First-principles data

| Compound | Symmetry | Case | measured | Method | Result |
|---|---|---|---|---|---|
| Sn2Zn2TeSSe2 | P3m1 | 1/1 SL | - | r²SCAN+rVV10 | mean atomic volume 28 Å³/atom |
| LiHg2InS4 | I-4 | - | - | hybrid DFT (HSE06) | calculated E_gap 1.9 eV |
| NbWFe2Co8 | P-4m2 | 2/2 SL | - | DFT-PBEsol | calculated E_gap 0.0 eV |
| Ga2AlInSe2S2 | P3m1 | 1/1 SL | - | rev-vdW-DF2 | mean atomic volume 25 Å³/atom |
| PuIr3B2 | P6/mmm | - | - | PBEsol+SOC | calculated E_gap 0.0 eV |
| RhBiS | P2_13 | - | - | DFT (LDA) | calculated E_gap 0.4 eV |
| LiNbO3-type magnesium metatitanate | R3c | - | MgTiO3 (geikielite, rhombohedral, R-3): formation enthalpy -1573 kJ/mol (298 K) | DFT (r2SCAN) | formation energy per atom -3.3 eV per atom |
| FeCo3Ga2 | Cmmm | - | - | LDA (VWN) | net magnetization 0.8 μB per atom |
| CaAu2Sn2 | C2/m | - | - | DFT-PBEsol | formation energy per atom -0.5 eV per atom |
| ScTiGa | P4/nmm | - | - | DFT (LDA) | net magnetization 0.0 μB per atom |
| Sb2S2Te | - | nanosheet, bilayer, parallel stacking, S over Te | - | rev-vdW-DF2 | bilayer E_bind per unit area 0.327 J m-2 |
| Al2Te3 (aluminium telluride) | I4_1md | - | - | TPSS | electron effective mass m* 0.40 m0 |
| BaCa2Zn2Cd2 | R-3m | - | - | HSEsol | calculated E_gap 0.0 eV |
| ZnPd3 | P6_3/mmc | - | - | hybrid DFT (HSE06) | density of states within about 0.4 eV of the Fermi energy 0.592 states/eV per atom |
| SrCuGaN | P4/nmm | - | - | DFT (r2SCAN) | mean atomic volume 17 Å³/atom |
| VB (vanadium monoboride) | Pnma | - | VB (Cmcm): volume 9.43 Å³/atom (diffraction) | DFT-PBEsol | mean atomic volume 9 Å³/atom |
| VSe2H | - | nanosheet, two monolayers in the same orientation, selenium above selenium | - | TASK | IP 5.8 eV |
| HfLi2AgAuHg | Pm | 1/1 SL | - | DFT (r2SCAN) | calculated E_gap 0.0 eV |
| VCoSiGe | Pmm2 | 1/1 SL | - | PET-OMat-S (machine-learned potential) | K0 151 GPa |
| LaYIr2As2 | Pmm2 | 2 + 2 superlattice | - | DFT-PBEsol | density of states within about 0.4 eV of the Fermi energy 0.570 states/eV per atom |
| Pt2Co3Cu3 | R-3m | 1/1 SL | - | DFT (r2SCAN) | density of states within about 0.4 eV of the Fermi energy 0.683 states/eV per atom; near-EF spin polarization -64.05 %; maximum spin magnetic moment on a single atom 2.050 Bohr magnetons |
| SrCaNb2O6 | P4/mmm | 1 + 1 superlattice | - | MACE-MPA-0 (machine-learned potential) | formation energy per atom -2.9 eV per atom |
| Ag3Au3Sn2 | Pmm2 | 1/1 SL | - | LAK | density of states within about 0.4 eV of the Fermi energy 0.279 states/eV per atom |
| Nb2Te2Se | C2/m | - | - | DFT-PBEsol | density of states within about 0.4 eV of the Fermi energy 0.418 states/eV per atom |